{"formula": "ZnInSbTe", "sg": "No. 160", "xc": "r²SCAN+rVV10", "cell volume per atom [Å³/atom]": 32}
{"formula": "Ba₃Al₂P₄", "sg": "No. 15", "xc": "r²SCAN+rVV10", "cell volume per atom [Å³/atom]": 28}
{"formula": "zinc blende iron mononitride", "sg": "No. 216", "case": "no spin", "xc": "DFT-r2SCAN", "cell volume per atom [Å³/atom]": 9, "measured": "FeN (F-43m): volume 9.99 Å³/atom (diffraction)"}
{"formula": "Sc3Fe8Al", "sg": "R3m", "xc": "DFT-r2SCAN", "cell volume per atom [Å³/atom]": 14}
{"formula": "Ca3SnTe4", "sg": "P4/mmm", "xc": "DFT-r2SCAN", "cell volume per atom [Å³/atom]": 33}
{"formula": "Sr8Al7", "sg": "P213", "xc": "DFT-r2SCAN", "cell volume per atom [Å³/atom]": 35}
{"formula": "CaAg₂In", "sg": "No. 225", "xc": "DFT-r2SCAN", "cell volume per atom [Å³/atom]": 21}
{"formula": "YInS₃", "sg": "No. 11", "xc": "DFT-r2SCAN", "cell volume per atom [Å³/atom]": 28}
{"formula": "RhNb₃₁N₃₂", "sg": "No. 221", "xc": "DFT-r2SCAN", "cell volume per atom [Å³/atom]": 11}
{"formula": "Mg₄Ir₂B₃", "sg": "No. 12", "xc": "DFT-r2SCAN", "cell volume per atom [Å³/atom]": 14}
{"formula": "Sc₄AsS₃", "sg": "No. 139", "xc": "DFT-r2SCAN", "cell volume per atom [Å³/atom]": 18}
{"formula": "Cu2Zn", "sg": "P-3m1", "xc": "rev-vdW-DF2", "cell volume per atom [Å³/atom]": 12}
{"formula": "Sr₂ThO₄", "sg": "No. 55", "case": "no spin", "xc": "r²SCAN+rVV10", "cell volume per atom [Å³/atom]": 17}
{"formula": "Sr2MnGaO5", "sg": "Ima2", "xc": "DFT-r2SCAN", "cell volume per atom [Å³/atom]": 13, "measured": "volume 13.32 Å³/atom (diffraction)"}
{"formula": "rock salt zirconium mononitride", "sg": "No. 225", "xc": "DFT-PBEsol", "cell volume per atom [Å³/atom]": 12, "measured": "volume 11.99 Å³/atom (diffraction)"}
{"formula": "Sc₃Ir₄Al", "sg": "No. 47", "xc": "DFT-r2SCAN", "cell volume per atom [Å³/atom]": 16}
{"formula": "NbNi₄Rh", "sg": "No. 216", "xc": "DFT-r2SCAN", "cell volume per atom [Å³/atom]": 12}
{"formula": "Mg₇Zn₁₆BiAs₁₆", "sg": "No. 12", "xc": "B3LYP", "cell volume per atom [Å³/atom]": 21}
{"formula": "Y₃BCl₃", "sg": "No. 214", "xc": "DFT-r2SCAN", "cell volume per atom [Å³/atom]": 23}
{"formula": "Ag16Cd7Ge8MoTe8Se24", "sg": "Cm", "xc": "r²SCAN+rVV10", "cell volume per atom [Å³/atom]": 27}
{"formula": "beta1-Cu₃Al", "sg": "No. 225", "xc": "DFT-r2SCAN", "cell volume per atom [Å³/atom]": 12}
{"formula": "NaYTe₄", "sg": "No. 125", "xc": "r²SCAN+rVV10", "cell volume per atom [Å³/atom]": 30}
{"formula": "BaYCuTe₃", "sg": "No. 63", "xc": "r²SCAN+rVV10", "cell volume per atom [Å³/atom]": 31, "measured": "volume 30.44 Å³/atom (diffraction)"}
{"formula": "Tm₂MoO₆", "sg": "No. 15", "xc": "DFT-r2SCAN", "cell volume per atom [Å³/atom]": 12, "measured": "volume 12.45 Å³/atom (diffraction)"}
{"formula": "InSiS₃", "sg": "No. 162", "xc": "r²SCAN+rVV10", "cell volume per atom [Å³/atom]": 22}
{"formula": "SmInS₃", "sg": "No. 62", "xc": "DFT-HSE06", "cell volume per atom [Å³/atom]": 21}
{"formula": "CsSiTe3", "sg": "Cc", "xc": "DFT-r2SCAN", "cell volume per atom [Å³/atom]": 40}
{"formula": "Mn₃Co₄Ge", "sg": "No. 123", "xc": "DFT-r2SCAN", "cell volume per atom [Å³/atom]": 11}
{"formula": "SmAuSb₂", "sg": "No. 129", "xc": "r²SCAN+rVV10", "cell volume per atom [Å³/atom]": 24}
{"formula": "SrAl(HAsO₄)(AsO₄)·2H₂O", "sg": "No. 4", "xc": "r²SCAN+rVV10", "cell volume per atom [Å³/atom]": 12}
{"formula": "Zn₂Sn₂AsP₃", "sg": "No. 5", "xc": "r²SCAN+rVV10", "cell volume per atom [Å³/atom]": 23}
{"formula": "Mg₂HgZnS₄", "sg": "No. 121", "xc": "r²SCANh", "cell volume per atom [Å³/atom]": 23}